Computed values

| Formula | Symmetry | Theory | Remark | Result | measured |
|---|---|---|---|---|---|
| MgNiAs | F-43m | GGA-PBEsol | - | density of states within about 0.2 eV of the Fermi level 0.525 states/eV per atom; mean Fermi velocity 5.802 10⁵ m/s; shear modulus (Hill average) 42.54 GPa; Young's modulus (Hill average) 112.1 GPa; elastic constant C11 159.4 GPa; elastic constant C12 74.34 GPa | - |
| rock-salt barium selenide | - | GGA-PBEsol | - | volume 35.3 Å³/atom | volume = 35.94 Å³/atom (diffraction) |
| tetragonal lead titanium oxide | P4mm | GGA-PBEsol | doubtful | Young's modulus (Hill average) 117.7 GPa; Poisson's ratio (Hill average) 0.258; longitudinal speed of sound in a polycrystal 4.236 km/s | Young's modulus = 81 GPa (298 K), Poisson's ratio = 0.2 (tetragonal perovskite) |
| VNbCB | P3m1 | PET-MAD-S 1.6 (machine-learned potential) | - | bulk modulus 255 GPa | - |